Computed values

formula	symmetry	system	method	remark	result	experiment
MnCa2SbO6	No. 12	[001]–[010] shear strain: +3.6%	PBEsol+DMFT	not the ground state	largest long-lived d-shell local moment in the paramagnetic state 3.893 μB; max. d-shell μ_inst 3.973 μB	-
Fe7MnTa4Hf4	No. 215	-	r2SCAN+SOC	-	density of states within about 0.4 eV of the Fermi energy 0.541 states/eV per atom; highest spin moment of any atom 1.168 μB; maximum magnitude of the site-projected orbital moment 0.024 μB	-
Ga3SbSTe5	No. 160	-	r2SCAN+D3(BJ)	doubtful: the result may have an error that comes from the set-up or the analysis	average Ga-site bond length (first coordination sphere) 2.768 Å	-
GaLiY	No. 12	-	AM05	doubtful: it includes the strain energy of another functional's geometry	enthalpy of formation -0.39 eV/atom	-
ordered In0.25Al0.75P0.75Sb0.25	No. 25	[001] axis strained by +2%, remaining dimensions unchanged	HSE06@PBE	-	calculated band gap E_g 1.49 eV	-
C9H5F3MoO3	No. 1	under 8 GPa pressure	r2SCAN+D3(BJ)	doubtful	direction-averaged hole mass m_h (harmonic mean) 4.581 m_0	-
Ni3Pt4Cu	P4/mmm	+3% uniaxial strain along [001], other dimensions held	LDA	-	total magnetic moment per atom 0.37 μ_B/atom	-
BeMg2Te3	Cmc21	-	TASK	doubtful	refractive index at a wavelength of 193 nm 2.905	-
PbLi2MgS4	No. 121	-	r²SCAN	-	c33 46.97 GPa; c44 22.44 GPa; Poisson's ratio (Voigt–Reuss–Hill average) 0.316; v_L (polycrystal) 4.241 km/s; transverse acoustic velocity v_T in polycrystalline form 2.200 km/s; elastic Debye temperature θ_D 258.4 K	-
Mg2AgAu3Hg10	Cm	-	PET-MAD-S 1.6 (machine-learned potential)	-	V/N 23.0 Å^3/atom	-
RbAuTeSe2	C2/c	-	r²SCAN	-	V/N 32.9 Å^3/atom	-
FeCo3Ni2	Amm2	-	EAM (force field)	-	Hill-averaged shear modulus G_H 62.01 GPa; polycrystalline Young's modulus (Hill) 165.7 GPa; Poisson's ratio (Voigt–Reuss–Hill average) 0.336; v_L (polycrystal) 5.365 km/s; transverse acoustic velocity v_T in polycrystalline form 2.667 km/s; elastic Debye temperature θ_D 399.3 K	-
Ti2CoMg	F-43m	-	HSE06	doubtful	calculated band gap E_g 0.00 eV	-
C18H4Cl4N4S4	P-1	-	HSE06+D3	-	calculated band gap E_g 2.01 eV	-
C4H12Br6O4Ta2	No. 2	under 1.5 GPa pressure	r2SCAN+D3(BJ)-ATM+SOC	doubtful	electron band mass 6.07 m_0	-
Ni2Pt5Fe2Si	No. 123	-	HSE06	-	density of states within about 0.2 eV of the Fermi energy 0.288 states/eV per atom; spin polarization near the Fermi level -24.72 %; highest spin moment of any atom 3.397 μB	-
L12 TiPt3	Pm-3m	-2% uniaxial strain along [110]	HSE06	doubtful	density of states within about 0.2 eV of the Fermi energy 0.225 states/eV per atom; Fermi-surface average of v_F 3.581 10⁵ m/s	-
CuCo5	No. 187	-	PBEsol	-	total magnetic moment per atom 1.29 μ_B/atom	-
InCo2Nb2	No. 127	under uniaxial strain of -1.5% in the [100] direction	SevenNet-0 (machine-learned potential)	-	V/N 15.4 Å^3/atom	-
Ga3RuMn2	No. 123	-	PET-OMat-S (machine-learned potential)	doubtful: it relaxed to a cell whose proportions differ from the given one's by over 8%	Hill-averaged shear modulus G_H 25.92 GPa; polycrystalline Young's modulus (Hill) 72.29 GPa; c11 122.5 GPa; c12 118.5 GPa; c13 93.10 GPa; c33 174.7 GPa	-
ordered CdS0.5Se0.5	No. 156	-	Stillinger-Weber (force field)	-	V/N 26.2 Å^3/atom	-
Cs3O4F	I4/mmm	-	LDA	-	density of states within about 0.2 eV of the Fermi energy 1.569 states/eV per atom	-
NiRh8	No. 139	-	r2SCAN-L	doubtful: it includes the strain energy of another functional's geometry	enthalpy of formation 0.05 eV/atom	-
digallium tritelluride	No. 109	-	vdW-DF2	-	direction-averaged hole mass m_h (harmonic mean) 0.298 m_0	Ga2Te3 (α, cubic, F-43m): hole mass = 0.23 m_e
cadmium germanium diphosphide	No. 115	-	SevenNet-l3i5 (machine-learned potential)	-	V/N 23.1 Å^3/atom	CdGeP2 (I-42d): volume = 22.15 Å³/atom (diffraction)
Cu2Ni9Fe	No. 123	-	PBEsol+DMFT	-	largest long-lived d-shell local moment in the paramagnetic state 2.421 μB; max. d-shell μ_inst 2.677 μB	-
Pd5Ag3	No. 44	-	r²SCAN	-	density of states within about 0.2 eV of the Fermi energy 0.801 states/eV per atom	-
H4CuO2F2	C2/m	-	HSE06	-	highest spin moment of any atom 0.795 μB; median of the optical transition energies 16.94 eV	ordered moment = 0.8 μB (for Cu, neutron diffraction)
Co2Y4Mg3	No. 10	-	MS-PBEl	-	calculated band gap E_g 0.00 eV	-
Al4N2AsSb	P-4m2	-	r²SCAN	-	enthalpy of formation -0.57 eV/atom	-
Mn2UGe2	No. 139	biaxial ε_∥ = +3.6%, (001) plane	HSE06	-	total magnetic moment per atom 2.24 μ_B/atom	Mn2UGe2 (I4/mmm): net moment = 1.2 μB/atom (roughly, at a low temperature, by pulsed-field magnetisation, on a single crystal)
Mo8Nb	No. 139	biaxial ε_∥ = -0.5%, (001) plane	r²SCAN	-	lattice strain perpendicular to the (001) planes 0.330 %	-